1. SrMgAg2In2 (P-3m1): DFT-LDA density of electronic states g(E) within roughly 0.2 eV on either side of the Fermi level 0.422 states/eV per atom
2. L12 MnNi3 (Pm-3m, cubic), +2% strain along the [110] axis, no transverse cell relaxation: GGA-PBEsol density of electronic states g(E) within roughly 0.2 eV on either side of the Fermi level 1.119 states/eV per atom, average band velocity magnitude at EF 2.407 10⁵ m/s, spin polarization P close to the Fermi level 12.08 %, largest on-site spin moment 3.107 μB, ΔE vs. the undeformed cell 4.645 meV atom⁻¹, longitudinal stress in uniaxial tension (+) or compression (−) 6.769 GPa [observed: unstrained MnNi3 (Pm-3m): ordered moment = 3.2 μB (for Mn, ordered alloy)]
3. TaVW4Mo2 (P-4m2, tetragonal): r2SCAN+D3(BJ) density of electronic states g(E) within roughly 0.2 eV on either side of the Fermi level 0.393 states/eV per atom
4. Sc2RuNi (P4/mmm, tetragonal): WC density of electronic states g(E) within roughly 0.2 eV on either side of the Fermi level 0.420 states/eV per atom
5. NbIrCo (P6_3/mmc, hexagonal), uniaxial [11-20] strain of +2.4%: MS-PBEl density of electronic states g(E) within roughly 0.2 eV on either side of the Fermi level 0.747 states/eV per atom, ΔE vs. the undeformed cell 8.675 meV atom⁻¹, longitudinal stress in uniaxial tension (+) or compression (−) 8.501 GPa
6. 3R-TaS2 (R3m), -3% uniaxial strain along [0001], other dimensions held: HSE06+D3(BJ) density of electronic states g(E) within roughly 0.2 eV on either side of the Fermi level 0.583 states/eV per atom, average band velocity magnitude at EF 3.552 10⁵ m/s, ΔE vs. the undeformed cell 4.883 meV atom⁻¹, longitudinal stress in uniaxial tension (+) or compression (−) -2.990 GPa
7. A15 V3Pd: vdW-DF-C09 density of electronic states g(E) within roughly 0.2 eV on either side of the Fermi level 1.599 states/eV per atom
8. fluorite-type NiSi2, (110) plane strained biaxially by -1.5%: GGA-PBEsol density of electronic states g(E) within roughly 0.2 eV on either side of the Fermi level 0.298 states/eV per atom, average band velocity magnitude at EF 6.320 10⁵ m/s, intraband plasma frequency ωp (isotropic average) 5.505 eV, direction-averaged ρλ 12.85 10⁻¹⁶ Ω m², ΔE vs. the undeformed cell 4.742 meV atom⁻¹, avg. in-plane stress (+ = tension) -3.962 GPa [observed: unstrained NiSi2 (Fm-3m): plasma energy = 4.6 eV (Drude fit to optical constants)]
9. Ta3C2 (R-3m, rhombohedral): r2SCAN+rVV10 density of electronic states g(E) within roughly 0.2 eV on either side of the Fermi level 0.267 states/eV per atom
10. Ag3Al (P-6m2, hexagonal): DFT-LDA density of electronic states g(E) within roughly 0.2 eV on either side of the Fermi level 0.207 states/eV per atom, average band velocity magnitude at EF 10.53 10⁵ m/s
11. Ti2RhCuAl2 (P-6m2, hexagonal): optB88-vdW density of electronic states g(E) within roughly 0.2 eV on either side of the Fermi level 0.799 states/eV per atom
12. CuAl2-type Ta2Ni: DFT-LDA density of electronic states g(E) within roughly 0.2 eV on either side of the Fermi level 0.993 states/eV per atom
13. MgIr4Zn2Ga (P4/mmm, tetragonal): WC density of electronic states g(E) within roughly 0.2 eV on either side of the Fermi level 0.591 states/eV per atom
14. Ti4Fe (I4/m), at 3 GPa: HSE06 hybrid DFT density of electronic states g(E) within roughly 0.2 eV on either side of the Fermi level 0.839 states/eV per atom
15. BaSrCaFeO5 (Imm2, orthorhombic), pressurized to 4 GPa: MVS density of electronic states g(E) within roughly 0.2 eV on either side of the Fermi level 0.284 states/eV per atom, spin polarization P close to the Fermi level 99.85 %, largest on-site spin moment 3.447 μB
16. YPd2Sn (Fm-3m), at 10 GPa: GGA-PBEsol density of electronic states g(E) within roughly 0.2 eV on either side of the Fermi level 0.497 states/eV per atom, average band velocity magnitude at EF 4.985 10⁵ m/s, intraband plasma frequency ωp (isotropic average) 4.309 eV, direction-averaged ρλ 14.60 10⁻¹⁶ Ω m²
17. ordered AlW0.5Mo0.5 (Fm-3m, cubic): HSE06 hybrid DFT density of electronic states g(E) within roughly 0.2 eV on either side of the Fermi level 1.010 states/eV per atom, average band velocity magnitude at EF 4.912 10⁵ m/s
18. HfZrTa2Si2 (Cm): HSE06 hybrid DFT density of electronic states g(E) within roughly 0.2 eV on either side of the Fermi level 0.439 states/eV per atom
19. Y3InO (Pm-3m, cubic): HSE06 hybrid DFT density of electronic states g(E) within roughly 0.2 eV on either side of the Fermi level 0.418 states/eV per atom
20. CoCuAl2 (Cmme, orthorhombic): DFT-LDA density of electronic states g(E) within roughly 0.2 eV on either side of the Fermi level 0.116 states/eV per atom
21. MnZnSi (I4/mmm, tetragonal): MGGAC density of electronic states g(E) within roughly 0.2 eV on either side of the Fermi level 0.475 states/eV per atom, spin polarization P close to the Fermi level -48.00 %, largest on-site spin moment 0.960 μB
22. RuPt2NiAl4 (Cmmm, orthorhombic): HISS+SOC density of electronic states g(E) within roughly 0.2 eV on either side of the Fermi level 0.211 states/eV per atom
23. SnTe (Pnma, orthorhombic): rev-vdW-DF2 density of electronic states g(E) within roughly 0.2 eV on either side of the Fermi level 0.027 states/eV per atom
24. Ru2Al3 (I4/mmm, tetragonal), +1.12% [100]/[001] shear strain: vdW-DF-C09 density of electronic states g(E) within roughly 0.2 eV on either side of the Fermi level 0.285 states/eV per atom, ΔE vs. the undeformed cell 0.648 meV atom⁻¹, σ_shear 1.338 GPa